Calculated properties

Q: What does r²SCAN give for hcp Re (P63/mmc) (remark: doubtful)?
A: The average Fermi velocity is 5.271 10⁵ m/s.

Task: estimate the PET-OMAD-S (machine-learned potential) result for rock-salt ZrN (No. 225) ((001) biaxial strain, ε = +3.6%).
Answer: volume 12.5 A^3/atom
Experimentally, unstrained ZrN (Fm-3m) has a volume of 11.99 Å³/atom (diffraction).

Task: estimate the GGA-PBEsol result for zinc-blende BP (No. 216) (under an applied pressure of 20 GPa).
Answer: calculated smallest direct gap 3.554 eV
Measurements on BP (F-43m) find a smallest direct gap of 4.25 eV (film, photo- and electroreflectance).

Q: What does PET-OMAD-S (machine-learned potential) give for CrMo3 (Fm-3m)?
A: The arithmetic mean of the Voigt and Reuss shear moduli is 88.01 GPa, the VRH-averaged elastic modulus E is 236.8 GPa, the ω_max(Γ) of the simulation cell is 243.9 cm⁻¹, the ΔH_mix from the Im-3m end members Cr and Mo is 55.43 meV atom⁻¹, the Poisson's ratio from the Hill-averaged bulk and shear moduli is 0.346 and the vL (polycrystal) is 6.161 km s⁻¹.

Task: estimate the GGA-PBEsol result for Mg2ZnO3 (No. 139) ((001) biaxial strain, ε = +2.25%).
Answer: vL (polycrystal) 7.715 km s⁻¹, transverse acoustic velocity vT in polycrystalline form 4.545 km s⁻¹ and Debye temperature (elastic) 701.8 K

Task: estimate the HSE06@PBE result for famatinite-type InGa3P4 (I-42m).
Answer: calculated energy band gap 2.20 eV

Q: What does PBE+D3(BJ) give for AgIn3 (No. 164)?
A: The ΔHf is 0.04 eV atom⁻¹.

Task: estimate the GGA-PBE result for hexagonal WC (No. 187) (+3% equibiaxial strain in (0001), other strain components zero).
Answer: minimum optical phonon frequency ω_min at the Γ point (imaginary modes negative) 507.7 cm⁻¹

Task: estimate the GGA-PBEsol result for GaBP2 (No. 115).
Answer: elastic constant C33 229.4 GPa, elastic constant C44 100.6 GPa, Poisson's ratio from the Hill-averaged bulk and shear moduli 0.213, hardness (Vickers, empirical estimate) 12.66 GPa, vL (polycrystal) 7.752 km s⁻¹ and transverse acoustic velocity vT in polycrystalline form 4.680 km s⁻¹

Task: estimate the PBE0 result for zinc-blende CdS (F-43m) (+2% biaxial strain in the (111) plane).
Answer: calculated energy band gap 2.70 eV
Experiment gives unstrained CdS (cubic, F-43m) a band gap of 2.41 eV.

Q: What does r²SCAN give for fluorite-type NiSi2 (under an applied pressure of 4 GPa)?
A: The electronic density of states near the Fermi level (within about 0.2 eV) is 0.264 states/eV per atom, the average Fermi velocity is 6.551 10⁵ m/s, the free-carrier plasma energy averaged over all directions is 5.349 eV and the orientation-averaged ρλ product is 13.79 10⁻¹⁶ Ω m².
As measured, NiSi2 (Fm-3m) at ambient pressure has a plasma energy of 4.6 eV (Drude fit to optical constants).

Task: estimate the GGA-PBEsol result for AuIn2Sn (P-6m2) (on the lattice of AuAg2Sn) (remark: doubtful).
Answer: average Fermi velocity 11.03 10⁵ m/s

Task: estimate the GGA-PBE result for hexagonal Na3P (P63/mmc).
Answer: calculated energy band gap 0.48 eV

Task: estimate the GGA-PBEsol result for alpha-Mg3Sb2 (ε = +2% along [11-20], all other strain components zero).
Answer: strain energy 2.343 meV atom⁻¹ and uniaxial stress (tension positive) 1.438 GPa

Task: estimate the LDA result for LiMgAgSn (F-43m).
Answer: elastic constant C44 50.29 GPa and Poisson's ratio from the Hill-averaged bulk and shear moduli 0.356

Q: What does WC give for rock-salt NbC (Fm-3m)?
A: The electronic density of states near the Fermi level (within about 0.2 eV) is 0.361 states/eV per atom and the average Fermi velocity is 8.161 10⁵ m/s.

Q: What does HSE06@PBE give for zinc-blende AlP (F-43m) (+0.8% uniaxial strain along [001])?
A: The calculated energy band gap is 2.27 eV.
When unstrained AlP (F-43m) is measured, the band gap is 2.45 eV (300 K).

Q: What does GFN1-xTB (tight binding) give for rock-salt AgBr (No. 225) (under an applied pressure of 8 GPa)?
A: The calculated smallest direct gap is 3.366 eV.
Experimentally, AgBr (phase not stated) at ambient pressure has a smallest direct gap of 4.44 eV (4.2 K, exciton peak plus binding energy, optical absorption).

Q: What does PET-OMat-S (machine-learned potential) give for HfZrTi2N4 (P4/mmm)?
A: The ΔHf is -1.75 eV atom⁻¹.

Task: estimate the GGA-PBEsol result for GaAlN2 (P-4m2).
Answer: directional harmonic mean hole mass ⟨1/mh*⟩⁻¹ 0.533 m_0, arithmetic mean of the Voigt and Reuss shear moduli 112.2 GPa, VRH-averaged elastic modulus E 282.4 GPa, elastic constant C11 382.2 GPa and elastic constant C12 51.76 GPa

Task: estimate the GGA-PBE result for cubic perovskite CsCaF3.
Answer: volume 19.2 A^3/atom

Q: What does MACE-MPA-0 (machine-learned potential) give for RhPtAl2 (No. 123)?
A: The volume is 14.1 A^3/atom.

Q: What does PET-OMAD-S (machine-learned potential) give for ordered Cs0.25Rb0.75F (No. 221)?
A: The arithmetic mean of the Voigt and Reuss shear moduli is 13.50 GPa, the VRH-averaged elastic modulus E is 34.67 GPa, the ω_max(Γ) of the simulation cell is 185.6 cm⁻¹, the enthalpy of mixing ΔH_mix from the Fm-3m end members CsF and RbF is 10.33 meV atom⁻¹, the Poisson's ratio from the Hill-averaged bulk and shear moduli is 0.284 and the vL (polycrystal) is 3.285 km s⁻¹.

Q: What does GGA-PBEsol give for GaBAsSb (No. 160) ((0001) biaxial strain, ε = +2.4%)?
A: The volume is 21.1 A^3/atom.